Simulation summary

At the r²SCAN level, alpha-rhombohedral B ((10-10) plane strained biaxially by -2.4%) shows a computed direct band gap of 1.879 eV. When B (amorphous) is measured, the smallest direct gap is 2.08 eV (298 K, onset of direct absorption, tentative assignment, 0.37 um film, optical absorption).
At the PET-OMat-S (machine-learned potential) level, the iron cobalt nickel boride Fe2CoNiB2 [No. 28] (remark: without LO-TO splitting) shows a maximum zone-center phonon frequency (no LO-TO splitting) of 530 1/cm.
According to GGA-PBEsol, MgGeO3 [No. 12] ((001) plane strained biaxially by +1%) has a cell volume per atom of 11.1 Å^3/atom. As measured, unstrained MgGeO3 (C2/c) has a volume of 10.88 Å³/atom (293 K, diffraction).
According to GGA-PBE, the indium yttrium aluminum nitride InYAl4N6 [No. 8] has a CBM effective mass of 0.27 mₑ.
At the PET-OMat-S (machine-learned potential) level, ordered Hf0.25Ti0.75S2 [No. 121] shows a formation enthalpy of -1.06 eV per atom.
At the HSE06@PBE level, a sheet of InGaSSe (+0.75% biaxial strain in its plane) shows an electron affinity χ of 4.20 eV.
According to PET-MAD-S 1.6 (machine-learned potential), Zr3HfO8 [Pmm2] (+3% uniaxial strain along [001]) has a strain energy per atom of 8.246 meV atom⁻¹ and a uniaxial stress σ (positive in tension) of 7.486 GPa.
According to LDA, Ge2Si [I-4m2] (-1% biaxial strain in the (110) plane) has a cell volume per atom of 21.3 Å^3/atom.